First-principles data

[r2SCAN] Pd2Cu13 (space group P-1), +1.5% isotropic strain within the (001) plane: DOS within ~0.4 eV of EF = 0.306 states/eV per atom, elastic strain energy = 3.035 meV/atom, mean in-plane stress σ∥ (positive = tensile) = 2.572 GPa
[r2SCAN] Ni2CuSb (space group P4/mmm): c13 = 137.9 GPa, c33 = 220.0 GPa, c44 = 73.31 GPa, Poisson's ratio (Hill) = 0.344, polycrystalline longitudinal elastic wave velocity vl = 4.995 km/s, polycrystalline transverse sound velocity = 2.434 km/s
[PBEsol] LiYbAg2P2 (space group P-3m1): DOS within ~0.2 eV of EF = 1.042 states/eV per atom, GH = 35.39 GPa, VRH Young's modulus = 92.83 GPa, c11 = 166.2 GPa, c12 = 67.15 GPa, c13 = 43.58 GPa
[PBEsol] K2FeRuO6 (space group R3m), -0.5% strain applied along the [0001] axis: V/N = 13 Å³ per atom
[HSE06] TaCoNiAl5 (space group Pmm2): compression modulus = 147 GPa
[PBEsol] ScNi2Pt2Au (space group Imm2), +0.8% isotropic strain within the (001) plane: DOS within ~0.2 eV of EF = 0.834 states/eV per atom, elastic strain energy = 1.641 meV/atom, mean in-plane stress σ∥ (positive = tensile) = 2.259 GPa
[HSE06] Cd3BeS2Te2 (space group Pm): enthalpy of formation = -0.6 eV atom⁻¹
[HSE06] LaHgGa (space group P63/mmc): DOS within ~0.2 eV of EF = 0.487 states/eV per atom
[r2SCAN] TaAg3 (space group Pm-3m): enthalpy of formation = 0.7 eV atom⁻¹
[PET-OMat-S (machine-learned potential)] Pd2BiTe3 (space group P-3m1): frequency of the lowest Γ-point optical mode (negative values denote imaginary frequencies) = 51.68 1/cm
[HSE06] MnCoGe (space group P63/mmc): total magnetic moment per atom = 1.5 μ_B/atom [experiment: saturation moment per atom = 0.9267 μB (hexagonal Ni2In-type, literature measurement)]
[PBEsol] ZrRhCuIn (space group F-43m): computed Eg = 0.0 eV
[SCAN+rVV10] HfZr4Se5Te5 (space group P3m1) (remark: doubtful: it includes the strain energy of another functional's geometry): enthalpy of formation = -1.2 eV atom⁻¹
[PBEsol] CdZn3S3Se (space group Cm): V/N = 21 Å³ per atom
[r2SCAN] BaFeRhO6 (space group P312), 1.5 GPa: computed Eg = 0.3 eV
[PBEsol] AgInSb (space group R3m) (remark: doubtful: it relaxed to a cell whose proportions differ from the given one's by over 8%): enthalpy of formation = 0.1 eV atom⁻¹
[SevenNet-0 (machine-learned potential)] Mg2ZrTiN4 (space group P2/m) (remark: without LO-TO splitting): highest Γ-point phonon frequency = 637 1/cm
[HISS] Mg4Pt2PdAg (space group R-3m): computed Eg = 0.0 eV
[DD-RSH-CAM] CsScS2 (space group P63/mmc), at 0.5 GPa: computed Eg = 3.3 eV
[PET-MAD-S 1.6+D3(BJ) (machine-learned potential)] NaCdF3 (space group Pm-3m): V/N = 16 Å³ per atom
[r2SCAN+rVV10] HfSnSe4 (space group Imm2): enthalpy of formation = -0.9 eV atom⁻¹
[PET-MAD-S 1.6 (machine-learned potential)] Cu8In3Sn (space group R3m): compression modulus = 98 GPa
[r2SCAN] In2Al3As3Bi2 (space group Imm2), on the lattice of In2Al3As3Sb2: computed Eg^dir = 0.213 eV
[r2SCAN] Mn2Ni4PtPd (space group Pmmm), +1.5% biaxial strain in the (001) plane: longest center-to-vertex distance in the Pd coordination polyhedron = 2.644 Å, strain perpendicular to the (001) plane = -1.658 %
[LDA] Mg2CdGeS4 (space group Cm), +3% biaxial strain in the (001) plane (remark: doubtful: the gap is so narrow that the bands may be crossed or inverted): computed Eg^dir = 1.050 eV
[AM05] Sn4Zn2S3Se3 (space group C2/m), 3 GPa: computed Eg = 0.0 eV
[r2SCAN] Nb3AlN (space group Cmcm), lattice parameters set to Nb3GaN values: DOS within ~0.2 eV of EF = 0.503 states/eV per atom, GH = 102.4 GPa, VRH Young's modulus = 265.8 GPa, Poisson's ratio (Hill) = 0.298, polycrystalline longitudinal elastic wave velocity vl = 6.971 km/s, polycrystalline transverse sound velocity = 3.742 km/s
[HSE06] reidite (ZrSiO4) (space group I41/a), at 12 GPa: V/N = 9 Å³ per atom [experiment: ZrSiO4 (I41/a) at ambient pressure: volume = 10.09 Å³/atom (diffraction)]
[SevenNet-l3i5 (machine-learned potential)] Mg2Zn6SeSTe6 (space group Cm) (remark: without LO-TO splitting): highest Γ-point phonon frequency = 289 1/cm
[rVV10] NbPtS3Se (space group P3m1): DOS within ~0.2 eV of EF = 0.428 states/eV per atom
[LAK] PdSn4 (space group Ccce), +2% uniaxial strain along [100] (remark: doubtful): DOS within ~0.2 eV of EF = 0.364 states/eV per atom
[HSE03] HfTiZr4Si4 (space group P4/m), +1% isotropic strain within the (001) plane: DOS within ~0.2 eV of EF = 0.703 states/eV per atom, elastic strain energy = 3.066 meV/atom, mean in-plane stress σ∥ (positive = tensile) = 2.740 GPa